DFT results

SnGeSi6 (R3m) by GFN1-xTB (tight binding) => mean atomic volume 23 Å^3/atom
Ba3CaBr8 (Pm-3m, No. 221) by PET-MAD-S 1.6+D3(BJ) (machine-learned potential) => polycrystalline longitudinal sound velocity 3.143 km s⁻¹, v_t (polycrystal) 1.469 km s⁻¹, elastic Debye temperature θ_D 149.8 K
Ga2AlN3 (P3m1, No. 156), under uniaxial strain of +2.4% in the [0001] direction, other dimensions fixed by PBE0@PBE => calculated bandgap energy 4.0 eV; vs experiment: Ga2AlN3 (alloy, P63mc): band gap = 4.09 eV (film, photoluminescence peak)
YNbO4 (P-4m2, No. 115) by PBE0 => calculated minimum vertical band gap 4.188 eV; vs experiment: YNbO4 (monoclinic fergusonite, C2/c): band gap = 4.55 eV (powder, UV-vis diffuse reflectance)
Pb4HgSnSe6 (P-3m1, No. 164) by DFT (LDA) => directionally averaged hole effective mass (harmonic mean) 0.231 m_e
ScAlBN3 (Cmcm, No. 63), at the lattice parameters of GaAlBN3 by rev-vdW-DF2 => conduction-band effective mass 0.64 m_e
anatase HfO2 (I41/amd) by DFT-PBE => calculated minimum vertical band gap 4.677 eV; vs experiment: HfO2 (monoclinic, P21/c): smallest direct gap = 5.61 eV (powder, 300 K, diffuse reflectance)
Ca2Cr2O5 (Pbam) by DFT-PBEsol (remark: not the ground state) => E_form -2.4 eV per atom
AgCuIn (Cm, No. 8), (001) in-plane biaxial strain of +2% by DFT-PBEsol => lattice parameter a 13.71 Å, lattice constant b 4.557 Å, unit-cell edge length c 7.798 Å, density 9.608 g/cm³, average nearest-neighbor distance ⟨d_NN⟩ 2.682 Å, minimum distance from Cu to its nearest neighbors 2.602 Å
HfTaCSi (R3m, No. 160) by WC => D(E) averaged from about 0.2 eV below to about 0.2 eV above E_F 0.662 states/eV per atom, mean Fermi velocity ⟨v_F⟩ 3.921 10⁵ m/s
GaAl2P3 (C222), -1% biaxial strain in the (010) plane by DFT-PBEsol => maximum distance from Al to its first-shell neighbors 2.359 Å, lattice strain Δd/d_0 of the (010) planes 0.990 %
ZrVC2 (C2/m, No. 12), +0.8% uniaxial strain parallel to [100] by DFT-r2SCAN => calculated bandgap energy 0.0 eV
Sc2InAlO6 (P-6m2, No. 187) by DFT-PBEsol => density 4.687 g/cm³, average nearest-neighbor distance ⟨d_NN⟩ 1.995 Å, lattice parameter a 3.382 Å, unit-cell edge length c 11.72 Å, ⟨d⟩ from the In site to its 5 NNs 2.044 Å
Si5GeN8 (Pm, No. 6), (001) in-plane biaxial strain of +1.5% by HSE06@PBE => calculated bandgap energy 5.2 eV
ZrTiSi2 (Pmc2_1, No. 26) by PET-OMat-S (machine-learned potential) => E_form -0.8 eV per atom
Sb2S3, sheet, +0.5% biaxial strain in its plane by DFT-HSE06 => ionization potential 6.1 eV